DFT results

PdCoFe2 (space group P4/mmm) / LDA / magnetic moment per atom 1.91 μB per atom
ZnCd2MgO4 (space group Pm) / revTPSS (remark: doubtful: it includes the strain energy of another functional's geometry) / enthalpy of formation -1.46 eV/atom
V4TiHfH8 (space group I-4), at 16 GPa / r²SCAN / theoretical energy band gap 0.00 eV
CaPbNb2O6 (space group P4mm) / LDA / near-Fermi-level density of states (DOS, window half-width ≈ 0.2 eV) 0.306 states/eV per atom
Co6NbW (space group P-6m2) / PET-OMat-S (machine-learned potential) / enthalpy of formation -0.14 eV/atom
Ba2TiSnO6 (space group P4/mmm), +4.5% biaxial strain in the (001) plane / GGA-PBE (remark: doubtful) / strain energy per atom 42.91 meV/atom
Zr3Al (space group Pm-3m) / r²SCAN / near-Fermi-level density of states (DOS, window half-width ≈ 0.2 eV) 0.683 states/eV per atom
TiSSe (space group P21/m) / LDA / volume per atom 18.8 Å³/atom
Li3Ni3AgO8 (space group R-3m) / GGA-PBEsol / enthalpy of formation -1.01 eV/atom
Cd2STe (space group P3m1) / PBE+D3(BJ) (remark: without LO-TO splitting) / maximum zone-center phonon frequency (no LO-TO splitting) 257 cm-1
AgSc2KS4 (space group P2/m) / GGA-PBEsol / ρ 3.704 g/cm3 / average nearest-neighbor distance 2.630 Å / lattice parameter along the a axis 6.445 Å / b-axis length 3.692 Å / length of lattice vector c 6.885 Å / cell angle beta (conventional cell) 92.03 degrees
rutile HfO2 (space group P42/mnm) / GGA-PBEsol / Voigt–Reuss–Hill shear modulus 106.6 GPa / aggregate Young's modulus Y (VRH) 276.9 GPa / C11 284.1 GPa / C12 201.7 GPa / C13 157.6 GPa; vs experimental value: HfO2 (P21/c): shear modulus = 109.2 GPa (powder, sonic resonance at room temperature); HfO2 (monoclinic, P21/c): Young's modulus = 240 GPa (298 K)
Zr2AlKO6 (space group Amm2) / r²SCAN (remark: doubtful: it includes the strain energy of another functional's geometry) / enthalpy of formation -3.04 eV/atom
BiLi2AsF12 (space group P-1) / PET-MAD-S 1.6 (machine-learned potential) / enthalpy of formation -2.48 eV/atom
GeCuPF (space group P4/mmm), lattice parameters set to SnCuPF values / r²SCAN / C13 30.27 GPa / C33 235.1 GPa / C44 30.03 GPa / Poisson's ratio ν_H in the Hill approximation 0.193 / polycrystalline longitudinal sound velocity 4.189 km s⁻¹ / speed of sound (shear waves, polycrystal) 2.585 km s⁻¹
TiZr2O6 (space group Immm), at 7.5 GPa / PET-OMat-S+D3(BJ) (machine-learned potential) / volume per atom 10.1 Å³/atom
SiGe (space group P3m1), +2% biaxial strain in the (10-10) plane, other dimensions held / GGA-PBEsol (remark: doubtful: the gap is so narrow that the bands may be inverted) / directional harmonic mean hole mass ⟨1/m_h*⟩⁻¹ 0.094 m_e
FeB-type MnB (space group Pnma), -1% uniaxial strain along [100] / GGA-PBE / magnetic moment per atom 0.92 μB per atom; vs experimental value: unstrained MnB (Pnma): saturation moment per atom = 0.96 μB (extrapolated to 0 K)
Ir2LiNaO4 (space group P2/m), -1.2% (010) biaxial strain / HSE06@PBE / theoretical energy band gap 2.92 eV
ordered Hf0.5Zr0.5S2 (space group P2/m), -1% (100) biaxial strain / PBE+D3(BJ) / volume per atom 21.4 Å³/atom
MgAg2Sc (space group Fm-3m) / LAK / near-Fermi-level density of states (DOS, window half-width ≈ 0.2 eV) 0.599 states/eV per atom / average Fermi velocity 5.626 10⁵ m/s
VBa3O5 (space group I4/mcm) / LDA (remark: without LO-TO splitting) / maximum zone-center phonon frequency (no LO-TO splitting) 728 cm-1
MoTaTi (space group Imma) / GGA-PBEsol / near-Fermi-level density of states (DOS, window half-width ≈ 0.2 eV) 0.849 states/eV per atom
bixbyite In2O3 (space group Ia-3) / LDA / theoretical direct gap E_g,dir 0.926 eV; vs experimental value: band gap = 2.8 eV (cubic)
NiCo2Ag (space group I4/mmm) / SevenNet-l3i5 (machine-learned potential) / Voigt–Reuss–Hill shear modulus 65.18 GPa / aggregate Young's modulus Y (VRH) 174.6 GPa / C11 236.2 GPa / C12 179.3 GPa / C13 145.0 GPa / C33 227.2 GPa
Ni2PdHfGe2 (space group P4mm) / GGA-PBEsol / volume per atom 14.4 Å³/atom
rutile GeO2 (space group P42/mnm), +1% (100) biaxial strain / GGA-PBE / theoretical energy band gap 1.05 eV; vs experimental value: unstrained GeO2 (rutile, P42/mnm): optical gap = 5.35 eV (direct-allowed transition)
MgZr3 (space group Pm-3m) / EAM (force field) / Voigt–Reuss–Hill shear modulus 32.82 GPa / aggregate Young's modulus Y (VRH) 89.28 GPa / C11 127.5 GPa / C12 95.92 GPa / C44 53.28 GPa / Poisson's ratio ν_H in the Hill approximation 0.360
Nb2Ti2CN3 (space group Cmmm), -2.25% uniaxial strain along [001] / GGA-PBEsol / volume per atom 10.0 Å³/atom
Pd2RuPtGe4 (space group Pm) / MACE-MPA-0 (machine-learned potential) / Voigt–Reuss–Hill shear modulus 47.33 GPa / aggregate Young's modulus Y (VRH) 126.9 GPa / Poisson's ratio ν_H in the Hill approximation 0.341 / polycrystalline longitudinal sound velocity 4.375 km s⁻¹ / speed of sound (shear waves, polycrystal) 2.150 km s⁻¹ / Debye temperature from elastic constants 284.0 K
rhombohedral TiBaO3 / HSEsol / theoretical energy band gap 3.77 eV; vs experimental value: TiBaO3 (tetragonal, P4mm): band gap = 3.2 eV
InGaAl2Sb4 (space group Cm), -1% uniaxial strain along [001] / HSE06@PBE / theoretical energy band gap 1.08 eV